First-principles data

[r²SCAN] orthorhombic K2Cr3As3 (Amm2) (remark: metallic, and in good metals electrons carry most of the heat): bulk over shear modulus = 1.55, longitudinal sound speed = 3.86 km/s, transverse sound speed = 2.27 km/s, mean sound speed = 2.52 km/s, Debye temperature = 260 K, minimum lattice thermal conductivity = 0.56 W/(m K); vs observed: K2Cr3As3 (hexagonal quasi-one-dimensional, P-6m2): Debye temperature 218 K (ceramic, calorimetric, low-temperature specific heat)